We ran r2SCAN+rVV10 on Ca2Cu2Sn3 [#63] and found that its bulk modulus is 62 GPa. When Cs2NbSeBr5 [#107] is calculated with HSE06, the theoretical least direct gap is 2.25 eV and the theoretical band gap with spin-orbit coupling is 2.11 eV. When Li4SrP2 [#166] is calculated with derived from HSE06, and from the study of doping limits (r2SCAN+rVV10, against HSE06's band edges), the span between the two doping limits is 2.57 eV. We ran r2SCAN on the (0 1 1) Ba4SbCl5 surface [#71] (remark: may be polar) and found that its surface energy is 0.33 J/m2. When LaBiO4 [#15] is calculated with r2SCAN, the density is 7.67 g/cm³, the energy above competing phases is 18 meV/atom and the cohesive energy is 5.09 eV/atom. When C5A3 (pentacalcium trialuminate) is calculated with an estimate of Ce³⁺'s light (r2SCAN+U ΔSCF and a learned potential's force constants, scaled to measurement), the estimated energy of Ce³⁺'s 5d-4f emission is 3.11 eV. We ran r2SCAN on NdNi2Ge2 [I4/mmm] and found that its volume is 16.7 Å³/atom. When the (1 0 5) Sc5AsSe4 surface [#71] is calculated with r2SCAN, the work function is 3.15 eV. We ran r2SCAN on NaPd6Sn4 [#187] and found that its bulk modulus is 111 GPa. We ran r2SCAN on the (21-32) surface of SrPd2Zn3 [P6/mmm] and found that its work function is 3.53 eV. When VMo3O6 [R3] is calculated with r2SCAN+U, the volume is 11.6 Å³/atom. When Cu2CdGeTe2S2 [C2] is calculated with r2SCAN, the volume is 23.9 Å³/atom. When GeSeS [#14] is calculated with DD-RSH-CAM with spin-orbit coupling, the theoretical excess of the least direct gap over the band gap by DD-RSH-CAM is 0.34 eV. We ran r2SCAN on MnIr7N16 [#1] and found that its volume is 9.1 Å³/atom. When Gd2MoO6 [C2/c] is calculated with r2SCAN, the shear modulus is 55 GPa and the Young's modulus is 142 GPa. We ran r2SCAN on Y4AsTe3 [Cmmm] and found that its bulk modulus is 66 GPa. We ran r2SCAN on MgCu4Sn [F-43m] and found that its shear modulus is 64 GPa and its Young's modulus is 162 GPa. When Zr5NiSb3 [#193] is calculated with r2SCAN, the volume is 20.7 Å³/atom. We ran r2SCAN on SrGaIrO6 [P312] (remark: the crystal is unstable) and found that its energy to give off O2 is -1.55 eV per molecule. When monoclinic GaAlO3 is calculated with DD-r2SCANH with spin-orbit coupling, the excess of the least direct gap over the band gap by DD-r2SCANH is 0.05 eV. We ran r2SCAN on Sc2Pt [#62] and found that its volume is 20.3 Å³/atom. Experimentally, Sc2Pt (Pnma) has a volume of 20.24 Å³/atom (diffraction). When CaNbO4 [#14] is calculated with HSE06, the energy of formation is -2.57 eV/atom. We ran HSEsol on MgBe7Sn8Sb16 [I-4] and found that its energy of formation is -0.05 eV/atom. We ran HSE06 on Hg3TeS2 [#44] and found that its theoretical band gap is 0.00 eV.